{"formula": "La2AgAuSi2", "sg": "C2/m, No. 12", "xc": "DFT-r2SCAN", "volume [Å³/atom]": 23.5}
{"formula": "BaSrPt2Ga2", "sg": "P-3m1, No. 164", "xc": "DFT-PBEsol", "volume [Å³/atom]": 24.4}
{"formula": "Ga2Ge2TeS", "sg": "P2/m, No. 10", "xc": "r2SCAN+D3(BJ)", "volume [Å³/atom]": 25.0}
{"formula": "Heusler PrAu2In", "observed": "volume 21.95 Å³/atom (diffraction)", "xc": "DFT-r2SCAN", "volume [Å³/atom]": 22.5}
{"formula": "barium aluminum oxide", "sg": "P2_1/m, No. 11", "observed": "BaAl2O4 (P6322): volume 14.82 Å³/atom (diffraction)", "xc": "DFT-HSE06", "volume [Å³/atom]": 11.9}
{"formula": "Ni3PdGe4", "sg": "Cc", "xc": "DFT-r2SCAN", "volume [Å³/atom]": 14.1}
{"formula": "NaAgBi2W4O16", "sg": "Cm, No. 8", "xc": "DFT-PBEsol", "volume [Å³/atom]": 13.2}
{"formula": "Ca2MgS3", "sg": "Immm, No. 71", "xc": "PET-OMat-S+D3(BJ) (machine-learned potential)", "volume [Å³/atom]": 20.7}
{"formula": "Rb2CdZn2O4", "sg": "C2/m, No. 12", "xc": "r2SCAN+D4", "volume [Å³/atom]": 15.9}
{"formula": "Sr4Mg4Ga3Sn", "sg": "Pm", "xc": "DFT (LDA)", "volume [Å³/atom]": 26.2}
{"formula": "Ti2B", "sg": "C2/m, No. 12", "xc": "DFT-r2SCAN", "volume [Å³/atom]": 13.0}
{"formula": "NaAcPb2Se2S2", "sg": "Imm2", "xc": "DFT-HSE06", "volume [Å³/atom]": 28.2}
{"formula": "La2CoPdGe2N2", "sg": "P-4m2, No. 115", "xc": "PET-OMat-S (machine-learned potential)", "volume [Å³/atom]": 17.0}
{"formula": "CaPbSn2O6", "sg": "P4/mmm", "xc": "SevenNet-0 (machine-learned potential)", "volume [Å³/atom]": 13.7}
{"formula": "ZrAu2Ga", "sg": "Fm-3m", "xc": "DFT-r2SCAN", "volume [Å³/atom]": 18.1}
{"formula": "Cs2CdGeS4", "sg": "I-4, No. 82", "xc": "MACE-MPA-0 (machine-learned potential)", "volume [Å³/atom]": 31.8}
{"formula": "YScPt2Ag2", "sg": "Pm, No. 6", "xc": "DFT-PBEsol", "volume [Å³/atom]": 18.7}
{"formula": "PbBiAsO5", "sg": "P-1", "xc": "DFT-HSE06", "volume [Å³/atom]": 16.8}
{"formula": "InSnBr3", "sg": "R-3", "xc": "MACE-MPA-0 (machine-learned potential)", "volume [Å³/atom]": 41.4}
{"formula": "Y4SnC2Bi", "sg": "P-6m2, No. 187", "xc": "DFT-r2SCAN", "volume [Å³/atom]": 22.7}
{"formula": "VNi2", "sg": "C2/m", "observed": "VNi2 (Immm): volume 11.57 Å³/atom (diffraction)", "xc": "DFT-PBEsol", "volume [Å³/atom]": 11.0}
{"formula": "MgLu2B6", "sg": "P6/mmm", "xc": "DFT-r2SCAN", "volume [Å³/atom]": 10.7}
{"formula": "BaAgGa3", "sg": "I4mm, No. 107", "xc": "PET-OMat-S (machine-learned potential)", "volume [Å³/atom]": 23.9}
{"formula": "Ba4Sn11Ge", "sg": "Imm2, No. 44", "xc": "DFT-r2SCAN", "volume [Å³/atom]": 31.2}